Calculated properties

tetragonal Ti2KSb2H (P4/mmm, No. 123); r2SCAN+rVV10; total magnetic moment per atom: 0.00 Bohr magnetons per atom
Ga2CdO4 spinel, start: r²SCAN; GW (G0W0 from r2SCAN); calculated band gap: 3.92 eV [experiment: band gap = 3.5 eV (powder, diffuse reflectance)]
MgO (Pm-3m); HSE06; calculated smallest direct gap: 5.34 eV; mass density: 3.72 g/cm³; energy relative to the most stable decomposition products: 801 meV atom⁻¹ [experiment: MgO (Fm-3m): band gap = 7.7 eV (direct, optical); MgO (periclase, Fm-3m): density = 3.6 g/cm³ (specific gravity)]
Li4TlSe (Cmcm); PBE; E_form: -0.72 eV atom⁻¹
orthorhombic Ti5MgAs2O16 (Cmmm, No. 65); r2SCAN; total magnetic moment per atom: 0.00 Bohr magnetons per atom
monoclinic Ca6Ge2Se3S5 (Cm, No. 8); HSE06; calculated band gap: 1.54 eV
orthorhombic BeThLaSi3 (Fmmm, No. 69); r2SCAN; r2SCAN plasma frequency: 3.89 eV; electrical resistivity of a square nanowire 8 nm wide at 300 K (r2SCAN): 39.9 μΩ·cm; r2SCAN electron-phonon resistivity at 77 K in the Ziman approximation: 3.50 μΩ·cm; phonon-limited temperature coefficient of resistivity α (300 K): 0.40 % per K; Drude relaxation time at 300 K (r2SCAN): 10.8 fs; ρ_max/ρ_min over crystal directions in r2SCAN: 1.78
hexagonal Ba3RaN (P6_3/mmc, No. 194); r2SCAN; mass density: 4.02 g/cm³; crystal binding energy relative to isolated atoms: 2.77 eV atom⁻¹
orthorhombic CdNa2Cl4 (Pbam, No. 55), temperature: 300; r2SCAN+rVV10; fractional four-phonon contribution to the inverse lifetime of heat-carrying phonons at 300 K from Boltzmann transport theory at the r2SCAN level: 15 %; phonon mean-free-path at a normalised accumulated thermal conductivity of 0.5 at 300 K (Peierls–Boltzmann equation, r²SCAN): 7.5 nm
orthorhombic AuAgTe (Cmcm, No. 63); HSE06; calculated band gap: 0.43 eV
tetragonal NbO2I (P4mm, No. 99); r2SCAN+rVV10; mass density: 4.76 g/cm³; energy relative to the most stable decomposition products: 223 meV atom⁻¹; crystal binding energy relative to isolated atoms: 5.49 eV atom⁻¹
cubic MnF2 (Fm-3m, No. 225); r2SCAN; maximum local magnetic moment: 4.37 Bohr magnetons; saturation magnetization: 0.00 T; E(lowest non-FM order) − E(FM): -13 meV per magnetic atom [experiment: MnF2 (rutile, P42/mnm): ordered moment = 5 μB (for Mn)]
orthorhombic ZrGeSi (Cmcm, No. 63); r2SCAN; electrical resistivity of a square nanowire 8 nm wide at 300 K (r2SCAN): 42.5 μΩ·cm
rock-salt BaO (Fm-3m); HSE06; calculated smallest direct gap: 3.30 eV; mass density: 6.02 g/cm³; energy relative to the most stable decomposition products: -498 meV atom⁻¹ [experiment: smallest direct gap = 3.98 eV (NaCl type, single crystal, 2 K, direct gap at X point), density = 6.09 g/cm³ (halite, calculated from molar volume)]
orthorhombic K2SbF5 (Cmcm, No. 63); r2SCAN+rVV10 (remark: without LO-TO splitting); top zone-centre optical mode: 558 1/cm
orthorhombic In2BaTe4 (Ama2, No. 40); r2SCAN+rVV10; mass density: 5.43 g/cm³; energy relative to the most stable decomposition products: 11 meV atom⁻¹; crystal binding energy relative to isolated atoms: 3.45 eV atom⁻¹
cubic BeNiCoSi (F-43m, No. 216); r2SCAN; shear modulus: 124 GPa; modulus of elasticity in tension: 314 GPa
monoclinic BiAcO2Se (Cm, No. 8); r2SCAN; calculated band gap: 1.93 eV
TiNbCN (P4/mmm); r2SCAN; V/N: 10.4 Å³ per atom
HgZrTeO6 (P312), temperature: 300; Boltzmann equation in PET-OMAD (on a structure that the potential relaxed and DFT didn't); average lattice thermal conductivity at 300 K from the Boltzmann transport equation with a machine-learned potential: 2.20 W/(m·K); lattice contribution to the thermal conductivity at 300 K, maximum over all directions (Boltzmann transport, machine-learnt potential): 2.40 W/(m·K); lowest principal lattice thermal conductivity (LTC) at 300 K from a phonon BTE calculation with a machine learning potential (MLP): 1.90 W/(m·K); κ_L,max/κ_L,min at 300 K (MLIP, BTE): 1.27; average isotopically pure lattice thermal conductivity at 300 K (BTE, machine-learning potential): 2.20 W/(m·K); mean frequency-normalised phonon linewidth at 300 K from MLIP-based Boltzmann transport: 2.6 %
half-Heusler RuZrSb; PBEsol; room-temperature resistivity: 55.8 μΩ·cm
monoclinic Sn2GaRbO6 (C2/m, No. 12); r2SCAN+rVV10; total magnetic moment per atom: 0.00 Bohr magnetons per atom
rhombohedral Cu3K3As2 (R-3m, No. 166); r2SCAN+rVV10 with independent particles and HSE06's gap, where absorption reaches 1 per μm; threshold energy hν for an absorption coefficient of 1 per micron: 2.07 eV
Ta3O7F (Pmma); r2SCAN+rVV10; total magnetic moment per atom: 0.00 Bohr magnetons per atom
AlSnF5 (P21); r2SCAN, at 0 K, by one route; spontaneous polarization: 45.2 μC/cm²
monoclinic MoO3 (Pc, No. 7); DD-r2SCANH with spin-orbit coupling; E_g^dir − E_g (DD-r2SCANH): 0.09 eV
NbVO5 (P21/m); r2SCAN+D4; calculated band gap: 2.08 eV
cubic Tl2GeF6 (Fm-3m, No. 225); perturbation theory for the dielectric response (r2SCAN); electronic dielectric constant used for the polaron calculation: 2.69
ZrNF (P21/c); HSE06 (remark: without LO-TO splitting); top zone-centre optical mode: 822 1/cm
hexagonal CuSr2LiSb2 (P-6m2, No. 187); r2SCAN+rVV10; electron density-of-states effective mass: 1.242 mₑ; electron effective mass in the lightest direction: 0.25 mₑ; largest principal value of the conduction-band effective mass tensor: 1.574 mₑ; splitting between the lowest and next conduction bands at the conduction band minimum: 0.36 eV; m*_DOS,h: 0.426 mₑ; lowest hole effective mass in any crystal direction: 0.172 mₑ
monoclinic Hg3O (C2/m, No. 12), treated as non-magnetic; r2SCAN+rVV10; V/N: 20.5 Å³ per atom
barite-type BeSrF4; DD-r2SCANH with spin-orbit coupling; calculated band gap: 13.59 eV